When monoclinic MgZn3O4 [Pm] (at 4 GPa) is calculated with HSE06@PBE, the theoretical band gap is 3.09 eV. Experiment gives Mg0.25Zn0.75O (alloy, wurtzite, P63mc) a band gap of 3.8 eV (film, 300 K, optical absorption). We ran DFT (PBE) on nitratine (NaNO3) [R-3c] (-0.75% biaxial strain in the (11-20) plane) and found that its theoretical band gap is 2.98 eV. We ran HSE03 on hexagonal SrSnSe3 [P63/mmc] and found that its theoretical band gap is 0.00 eV. When monoclinic TiSnSe4 [P2/m] is calculated with DFT (PBEsol), the theoretical band gap is 0.00 eV. We ran r2SCAN meta-GGA on hexagonal MoRu [P-6m2] (-1% uniaxial strain along [11-20]) and found that its theoretical band gap is 0.00 eV. Measurements on unstrained Mo0.5Ru0.5 (alloy) find a band gap of 0 eV (a metal, no gap). We ran PBE+D3 on cubic Mg3ZnO4 [Pm-3m] and found that its theoretical band gap is 2.06 eV. We ran DFT-LDA on trigonal Al2BN3 [P3m1] and found that its theoretical band gap is 4.40 eV. We ran HSE03 on wurtzite GaP [P63mc] and found that its theoretical band gap is 1.91 eV. Measurements on GaP (P63mc) find a band gap of 2.19 eV (nanostructure, film, 10 K, photoluminescence excitation). We ran HSE06@PBE on trigonal InGa3Se2S2 [P3m1] (at 1.5 GPa) and found that its theoretical band gap is 1.75 eV. When Sn3N4 [I-43d] is calculated with HSE06@PBE, the theoretical band gap is 0.62 eV. In experiments on Sn3N4 (γ, spinel, Fd-3m), the band gap is 1.55 eV. We ran DFT-LDA on Hg4Te3Se [P-43m] (on the lattice of Cd4Te3Se) and found that its theoretical band gap is 0.00 eV. When In2Ga2AsPSb2 [Pm] is calculated with rSCAN (remark: doubtful: so small a gap may close between the k-points), the theoretical band gap is 0.08 eV. We ran DFT (PBEsol) on hexagonal K3ClBr2 [P-6m2] (P-6m2 order with 19% unlike pairs) and found that its theoretical band gap is 4.27 eV. We ran HSE06@PBE on monoclinic Ga3AlO6 [Cm] (+2% uniaxial strain along [010], other dimensions held) (remark: doubtful: the step to a band edge, which was taken from another method's bands, may not hold here) and found that its theoretical band gap is 4.33 eV. Measurements on Al0.5Ga1.5O3 (alloy, monoclinic beta, C2/m) find a band gap of 5.15 eV (film, XPS energy loss onset). We ran HSE06 hybrid DFT on hexagonal WSSe [P-6m2] (on the lattice of ReSSe) and found that its theoretical band gap is 1.31 eV. When WSSe (P3m1) is measured, the optical gap is 1.84 eV (film, 1 layer, photoluminescence band centre). When tetragonal Fe3Co3Ga2C [P4mm] (at 1.5 GPa) is calculated with DFT (PBEsol), the theoretical band gap is 0.00 eV.